Calculated properties

PBEsol+SOC gives PdNi₅ (space group P-62m) (on the lattice of MnNi5) a net magnetic moment of 0.58 μB per atom. HSE06 gives Tl4MnSnF12 (space group R-3m) (at 2 GPa) a net magnetic moment of 0.17 μB per atom. r²SCAN predicts that HfZr2CrN4 (space group C2) has a net magnetic moment of 0.35 μB per atom. r2SCAN-L gives Cu₄NiSi₂S₇ (space group C2) (at 6 GPa) a net magnetic moment of 0.13 μB per atom. r2SCAN+rVV10 gives MoVTe₄ (space group P-3m1) a net magnetic moment of 0.17 μB per atom. Experimentally, Ba3NiNb2O9 (P-3m1) has a saturation moment per atom of 0.1467 μB (polycrystal, in a saturating field, 1.4 K, high-field DC magnetization). BEEF-vdW predicts that 1:2 ordered perovskite Ba₃NiNb₂O₉ has a net magnetic moment of 0.13 μB per atom. WC gives RuYF₆ (space group R-3m) (on the lattice of RuAuF6) a net magnetic moment of 0.12 μB per atom. r²SCAN predicts that CoCuAl₄O₈ (space group F-43m) has a net magnetic moment of 0.29 μB per atom. r²SCAN predicts that Mn2Fe3Sn3 (space group Pmmm) has a net magnetic moment of 1.72 μB per atom. HISS gives DyHO2 (space group P21/m) a net magnetic moment of 1.25 μB per atom. AM05 predicts that MgVCo₄Ga₂ (space group P4/mmm) has a net magnetic moment of 0.06 μB per atom. r²SCAN predicts that PtCo₃Pd (space group Imm2) (on the lattice of FeCo3Pd) has a net magnetic moment of 1.27 μB per atom. rSCAN predicts that FeAg2Cu3Sn6 (space group P3m1) has a net magnetic moment of 0.21 μB per atom. AM05 gives Fe₃PtNi₄ (space group Pmmm) a net magnetic moment of 1.37 μB per atom. PBEsol gives FeCo₃Ni (space group Pmm2) (remark: not the ground state; doubtful: the cells may be in different spin or electronic states, so their differences needn't come from the stated change) a net magnetic moment of 0.50 μB per atom. optPBE-vdW predicts that MnBr₃ (space group R-3) (spins ferromagnetic) has a net magnetic moment of 1.00 μB per atom. r²SCAN gives Co₂Pt₃ (space group R-3m) a net magnetic moment of 0.95 μB per atom. LDA gives Co₃GeSi (space group Cmcm) (spins ferromagnetic) a net magnetic moment of 0.18 μB per atom. vdW-DF-cx predicts that Co₂FeAl₄ (space group I4mm) has a net magnetic moment of 0.41 μB per atom. r²SCAN gives V₃RuNi₃Si₅ (space group R3m) a net magnetic moment of 0.18 μB per atom. r²SCAN gives SnReTe₄ (space group C2/m) a net magnetic moment of 0.25 μB per atom. LDA gives VMo3S7Se (space group P3m1) a net magnetic moment of 0.05 μB per atom. r²SCAN gives Ce₂CuRuSi₂ (space group P-4m2) (-1.5% biaxial strain in the (001) plane) a net magnetic moment of 0.44 μB per atom. HSE06 gives CaMn₂P₂ (space group I4/mmm) (-0.5% biaxial strain in the (001) plane) a net magnetic moment of 0.72 μB per atom. PBEsol predicts that Mn₂RuZnC (space group P4/mmm) (on the lattice of Mn2CoZnC) has a net magnetic moment of 0.75 μB per atom. PBEsol predicts that Li2NiO2 (space group P-3m1) (spins 120° spiral) has a net magnetic moment of 0.00 μB per atom. sX-LDA gives Na3NpO4 (space group Fmmm) a net magnetic moment of 0.25 μB per atom. MS1 gives CoNi₂Li (space group P4/mmm) a net magnetic moment of 0.76 μB per atom. HSE06 gives BeMnS2 (space group I-42d) a net magnetic moment of 0.00 μB per atom. PBEsol gives Cs₂CrClBr₅ (space group I4mm) (+2.4% biaxial strain in the (001) plane) a net magnetic moment of 0.23 μB per atom. PBEsol gives Mn2CoAl2B2 (space group Cmmm) a net magnetic moment of 0.13 μB per atom. TASK predicts that Sc₃CoIn₂ (space group P4/mmm) (at 10 GPa) has a net magnetic moment of 0.01 μB per atom.